Compound  Space group  Case  Functional  Result  measured
Al3In  I4/mmm  -  PBE+D3(BJ)  Fermi-level density of states 0.438 states/eV per atom; average Fermi velocity 14.34 10⁵ m/s  -
Pd-Ni compound Pd3Ni4  R3m  ferromagnetic (11-20) planes stacked antiferromagnetically  DFT-LDA  maximum site-projected spin moment 0.321 μ_B  -
Ta-W-Ru compound TaWRu6  P4/mmm  -  PET-OMat-S (machine-learned potential)  Hill shear modulus 135.7 GPa; Hill Young's modulus EH 349.6 GPa; single-crystal elastic constant C11 394.4 GPa; single-crystal elastic constant C12 215.7 GPa; single-crystal elastic constant C13 218.8 GPa; single-crystal elastic constant C33 387.0 GPa  -
HfZr2O6 (hafnium zirconium oxide)  P-3m1  under 4 GPa pressure  GGA-PBEsol  electron effective mass 0.80 m₀  -
Zr3Ta3Mo2Si4  Amm2  -  rSCAN  N(E) within ~0.4 eV of EF 0.611 states/eV per atom  -
NbTa3P4 (niobium tantalum phosphide)  Pm  uniaxial [100] strain of +2.4%  GGA-PBE  cell length a 6.190 Å; length of lattice vector b 3.370 Å; lattice parameter c 6.297 Å; ρ_calc 9.604 g cm⁻³; mean nearest-neighbour distance 2.502 Å; shortest bond length from Nb to its first coordination sphere 2.502 Å  -
WTe2 (tungsten telluride)  -  nanosheet, strained +2% along both in-plane axes  Stillinger-Weber (force field)  E(ε) − E(0) 9.168 meV per atom; avg. in-plane σ2D (tension > 0) 1.915 N/m  -
Co3Ta3Ge2Si  P-6  -  GGA-PBEsol  E_form -0.5 eV/atom  -
CrMn2GaN (chromium manganese gallium nitride)  P4/mmm  (001) plane strained biaxially by -3%  DFT-LDA  cell length a 3.603 Å; lattice parameter c 7.523 Å; ρ_calc 8.353 g cm⁻³; mean nearest-neighbour distance 1.964 Å; shortest bond length from Cr to its first coordination sphere 1.801 Å; maximum first-shell Cr–neighbour separation r_max 1.801 Å  -
SnCs2Br3I3  R3m  -  GLLB-SC  calculated band gap 1.6 eV  SnCs2Br3I3 (cubic, Fm-3m): band gap 1.43 eV
InBi  R-3m  -  MACE-MPA-0 (machine-learned potential)  Debye characteristic temperature from elastic data 83.69 K  InBi (P4/nmm): Debye temperature 120 K (single crystal, calorimetric, adiabatic heat-pulse calorimetry)
Na2TaNbS6 (sodium tantalum niobium sulfide)  R3  -  HSE06@PBE  calculated lowest direct bandgap 2.030 eV  -